Simulation summary

YZn2(10-11) (#191) | r2SCAN | work function 3.39 eV
Hg3Te2Br2 (I213) | r²SCAN+rVV10 | V/N 31.3 Å^3/atom [measured: volume = 31.01 Å³/atom (diffraction)]